Computed values

Q: What does LDA give for S substituting for Br (site 4 of 12) in NaLiNb2Br12 in Pc (1 in 24)?
A: The calculated largest E_g near the Fermi energy is 1.001 eV and the calculated E_gap (HOMO-LUMO) is 0.248 eV.

Task: estimate the PBE result for the (100) surface of IrLaGe3 in I4mm, #107 (11.2 Å film).
Answer: mean NN distance 2.599 Å, separation of the film's two opposite outermost atomic planes 9.213 Å and minimum nearest-neighbour distance 2.392 Å

Q: What does LDA give for the (100) surface of NiFe in Pmmn (6.3 Å film)?
A: The WF is 4.2 eV.

Task: estimate the r2SCAN result for the (11-20) surface of ZnHgSeTe in P3m1, #156 (4.3 Å film).
Answer: E_vac − E_VBM 5.8 eV

Task: estimate the PBEsol result for Cd substituting for Zn in C15 ZrZn2 in Fd-3m (1 in 16).
Answer: substitution energy E_sub 0.6 eV

Q: What does PBEsol give for an indium atom occupying a tin lattice site in SnTiSe in P3m1, #156 (25% In)?
A: The N(E) within ~0.4 eV of E_F is 0.617 states/eV per atom.

Task: estimate the PBE result for the (110) surface of GeSiO4 in C2221, #20 (10.2 Å film).
Answer: E_vac − E_VBM 8.3 eV

Task: estimate the PBE result for the (100) surface of tetragonal ZrOS (9.0 Å film).
Answer: E_vac − E_VBM 5.9 eV

Task: estimate the PBE result for an aluminum atom occupying a gallium lattice site (site 2 of 3) in Ga8CuY2 in Cmmm, #65 (1 in 24).
Answer: substitution energy E_sub 0.2 eV

In the lab, GaAlO3 (alloy, R-3c) shows a band gap of 6.45 eV (film, XPS energy-loss onset).
Q: What does HSE06@PBE give for a neutral missing oxygen atom (site 2 of 2) in GaAlO3 in R32, #155 (40-atom cell)?
A: The calculated largest E_g near the Fermi energy is 4.428 eV and the calculated E_gap (HOMO-LUMO) is 4.428 eV.

Task: estimate the RPBE result for a neutral missing silicon atom in epsilon-FeSi-type NiSi (32-atom cell).
Answer: N(E) within ~0.4 eV of E_F 0.367 states/eV per atom

Task: estimate the r2SCAN result for a film with its surfaces parallel to the (101) planes of Sn2Co (about 8 Å thick, with Bi for the outermost Sn).
Answer: N(E) within ~0.2 eV of E_F 0.754 states/eV per atom

Task: estimate the revPBE result for the (100) surface of ZnSiO3 in C2/m, #12 (19.9 Å film) (remark: doubtful: it includes the strain energy of another functional's geometry).
Answer: surface energy 1.5 J m-2

Q: What does r2SCAN give for In substituting for Ge (site 3 of 5) in Ge5SiN8 in Pm (20% In)?
A: The total spin magnetic moment of the cell is 1 μB and the maximum spin magnetic moment on a single atom is 0.262 μB.

Task: estimate the PET-OMat-S (machine-learned potential) result for the (110) surface of Al4W in I4/m, #87 (4.6 Å film).
Answer: surface energy 1.6 J m-2

Q: What does PBE+D3(BJ) give for an ultrathin sheet of 3R-MoS2 (2 layers)?
A: The cleavage energy is 0.5 J m-2.

Q: What does vdW-DF give for the (11-20) surface of WC-type NbN in P-6m2, #187 (5.9 Å film)?
A: The N(E) within ~0.2 eV of E_F is 0.658 states/eV per atom.

Q: What does LDA give for Co6MgGe6 in P6/mmm, #191?
A: The N(E) within ~0.4 eV of E_F is 0.578 states/eV per atom.

Task: estimate the LDA result for the (100) surface of FeNiRbAs2 in I-4m2, #119 (5.7 Å film) (remark: doubtful).
Answer: WF 3.7 eV

Task: estimate the PBE result for the (11-20) surface of Zn2SSe in P3m1 (7.9 Å film).
Answer: calculated energy band gap 2.3 eV

Experiment gives GaAs (F-43m) a surface energy of 0.76 J/m² ((110) face, fracture surface energy).
Q: What does PET-OMAD-S+D3(BJ) (machine-learned potential) give for the (110) surface of SC16 GaAs in Pa-3 (12.2 Å film)?
A: The surface energy is 1.1 J m-2.

Q: What does PBE give for a carbon atom occupying a nitrogen lattice site (site 4 of 6) in AlGaN2 in Cm, #8 (1 in 18)?
A: The total spin magnetic moment of the cell is 0.987 μB and the maximum spin magnetic moment on a single atom is 0.227 μB.

Q: What does SCAN give for an ultrathin sheet of BiSbSe2Te?
A: The electron affinity is 4.9 eV.

Q: What does r2SCAN give for Sc substituting for Ta in Ta2Si in I4/mcm (1 in 16)?
A: The cell length a is 6.189 Å, the lattice parameter c is 5.063 Å, the avg. dopant–NN distance (15 neighbors) is 3.034 Å and the change in average atomic volume is 0.744 %.

Q: What does rVV10 give for a tin atom occupying an indium lattice site in chalcopyrite InCuSe2 in I-42d, #122 (under +1.5% of biaxial strain in the (001) plane, 25% Sn)?
A: The calculated E_gap (HOMO-LUMO) is 0.000 eV.

Q: What does MACE-MPA-0 (machine-learned potential) give for a neutral missing barium atom in Pt2SrBaAs2 in P-3m1, #164 (24-atom cell, from the pure elements)?
A: The formation enthalpy is 3.6 eV.

Task: estimate the LDA result for a neutral copper interstitial defect in wurtzite InN in P63mc, #186 (36-atom cell).
Answer: max. displacement of host atoms 0.160 Å

Task: estimate the HSE06@PBE result for the (010) surface of SrSO3 in P21/m, #11 (10.5 Å film).
Answer: E_vac − E_VBM 6.8 eV

Task: estimate the PBE result for In2Sc2YN5 in Imm2, #44.
Answer: formation enthalpy -1.0 eV/atom

Q: What does PBE give for GaMg2Be9 in P-62m, #189 (remark: doubtful: it includes the strain energy of another functional's geometry)?
A: The formation enthalpy is 0.4 eV/atom.

Q: What does PBEsol give for a neutral Mo vacancy in W4MoN5 in P-6m2 (40-atom cell)?
A: The N(E) within ~0.4 eV of E_F is 0.466 states/eV per atom.

Q: What does PBEsol give for the (100) surface of Ga5As2Sb3 in Imm2, #44 (8.4 Å film)?
A: The E_vac − E_VBM is 4.7 eV.